DFT results

vdW-DF2 predicts that trigonal HfWSi2C4 in P3m1 (10% unlike-species pairs, P3m1 ordering) has a density of states within about 0.4 eV of the Fermi energy of 0.260 states/eV per atom.
r2SCAN predicts that Ru2CuAl in P2/m (remark: doubtful) has a Fermi velocity averaged over the Fermi surface of 2.995 10⁵ m/s.
LDA gives C5H4N2O2 in P21/m (at 2 GPa) a calculated band gap of 2.5 eV.
PET-OMat-S+D3(BJ) (machine-learned potential) predicts that orthorhombic RbAlS2 in Immm has a formation enthalpy of -1.4 eV per atom.
r2SCAN predicts that monoclinic PtNiGe2 in Pm (biaxial ε_∥ = -1.2%, (100) plane) has a volume of 15 Å3/atom.
HSE06 predicts that orthorhombic Au2CdSnS4 in Pmn21 has a calculated band gap of 1.7 eV.
MS2 predicts that rhombohedral FrCrS2 in R-3m has a volume of 23 Å3/atom.
v2-sregTM gives Ru2Ni6Si3Ge in Pm (+1% biaxial strain in the (100) plane) a density of states within about 0.4 eV of the Fermi energy of 0.623 states/eV per atom.
In the lab, Mg2Cu (Fddd) shows a volume of 18.22 Å³/atom (diffraction). PBEsol predicts that cubic Mg2Cu in Fm-3m has a volume of 20 Å3/atom.
HSE12 gives monoclinic CrSeBr in C2/m (120° spin spiral) a calculated band gap of 2.3 eV.
optB86b-vdW predicts that cubic LaZn5 in F-43m has a density of states within about 0.2 eV of the Fermi energy of 0.438 states/eV per atom.
HSE06 gives NaPbLaBr6 in P3 a calculated band gap of 4.3 eV.